DFT results

[r2SCAN] Ag-Cu-Sn compound Ag2CuSn (Pmm2): calculated electronic band gap = 0.00 eV
[AM05] KYCo2O6 (potassium yttrium cobalt oxide) (P4/mmm): electronic density of states near the Fermi level (within about 0.2 eV) = 0.714 states/eV per atom, spin polarization around the Fermi energy = -49.53 %, largest atomic spin magnetic moment = 1.417 μ_B
[PBE+U] Sr2ZrTiO6 (strontium zirconium titanium oxide) (I4/m) (remark: doubtful: it includes the strain energy of another functional's geometry): relative energy E_rel (reference: Pmm2 structure) = -30.42 meV atom⁻¹
[PBE0@PBE] cubic potassium cadmium fluoride (Pm-3m), under an applied pressure of 3 GPa: calculated electronic band gap = 5.86 eV
[PET-OMat-S (machine-learned potential)] Pt5Ni3 (Cmm2): formation energy = -0.05 eV atom⁻¹
[PBEsol] SnPtSe4 (tin platinum selenide), freestanding sheet, in-plane strain: +0.75%, biaxial: electron affinity χ = 4.67 eV
[PET-OMat-S (machine-learned potential)] KLaTi2O6 (potassium lanthanum titanium oxide) (P4/mmm), biaxially strained by +3% in the (100) plane: average volume per atom = 12.7 Å^3/atom
[r2SCAN] InMnNb2O8 (indium manganese niobium oxide) (C2/c): calculated lowest unoccupied minus highest occupied band energy on the Brillouin-zone sampling grid (can exceed the band gap, 0 if smaller than 0.1 eV) = 0.39 eV
[PBEsol] Al-Cu compound AlCu (P63/mmc): electronic density of states near the Fermi level (within about 0.2 eV) = 0.245 states/eV per atom, mean Fermi speed = 8.744 10⁵ m/s
[PBEsol] GaInAl2N4 (gallium indium aluminum nitride) (P2/m), at the lattice parameters of ScInAl2N4: nearest-neighbor distance averaged over all atoms = 2.107 Å, average nearest-neighbor distance at the 6-coordinate Ga site = 2.198 Å
[WC] cotunnite-type strontium hydride, under biaxial strain of -3.6% in the (001) plane, other dimensions fixed: directional harmonic mean hole mass ⟨1/mh*⟩⁻¹ = 1.797 m0, total energy per atom referenced to zero strain = 11.68 meV atom⁻¹, mean biaxial stress (tension positive) = -3.935 GPa
[r2SCAN] HfTiNbN3 (hafnium titanium niobium nitride) (P-3m1), uniaxial strain ε = -3% along [0001]: average transverse strain = 1.004 %
[r2SCAN] gold (Fm-3m): average volume per atom = 17.6 Å^3/atom; vs experimental value: volume 16.96 Å³/atom (diffraction)
[r2SCAN] CoPdSi2 (P4/mmm): electronic density of states near the Fermi level (within about 0.2 eV) = 0.591 states/eV per atom, mean Fermi speed = 4.620 10⁵ m/s
[PET-MAD-S 1.6 (machine-learned potential)] Ti-W-Nb-Ru compound Ti2WNbRu4 (Pmmm): formation energy = -0.43 eV atom⁻¹
[PBEsol] ordered Cd0.5Zn0.5S (P63mc), biaxially strained by +1% in the (10-10) plane: frequency of the lowest Γ-point optical mode (negative values denote imaginary frequencies) = 33.29 cm-1
[PBE] ordered Zr0.75Ti0.25O2 (I-42m): average volume per atom = 11.3 Å^3/atom
[LAK] NaInO2 (R-3m), -2% uniaxial strain along [11-20] (remark: doubtful): directional harmonic mean hole mass ⟨1/mh*⟩⁻¹ = 1.497 m0
[PET-MAD-S 1.6+D3(BJ) (machine-learned potential)] Al2NP (P3m1) (remark: without LO-TO splitting): highest Γ-point phonon frequency = 772 cm-1
[MACE-MPA-0 (machine-learned potential)] ordered In0.5Al1.5O3 (R-3), R-3-ordered, unlike-pair fraction 12%: total energy with respect to the R3 configuration with 50% unlike-atom pairs = 4.623 meV atom⁻¹
[rev-vdW-DF2] MgSnS3 (magnesium tin sulfide) (R3m), at the lattice parameters of MnSnS3: nearest-neighbor distance averaged over all atoms = 2.496 Å, average nearest-neighbor distance at the 6-coordinate Mg site = 2.624 Å
[AM05] ordered Ga0.5Al0.5Sb (R3m): calculated electronic band gap = 0.36 eV
[PBEsol] Ga3PAs2 (Imm2), at the lattice parameters of In3PAs2 (remark: doubtful): VRH shear modulus G = 30.63 GPa, isotropic Young's modulus in the Voigt–Reuss–Hill (VRH) scheme = 61.05 GPa, ν_VRH = -0.004, polycrystalline longitudinal sound velocity = 3.927 km s⁻¹, vt (polycrystal) = 2.782 km s⁻¹, ΘD (elastic) = 298.3 K
[PBEsol] Li2TaNbO6 (lithium tantalum niobium oxide) (R3), uniaxial strain ε = -1.6% along [0001] (remark: doubtful): electron effective mass m* = 1.34 m0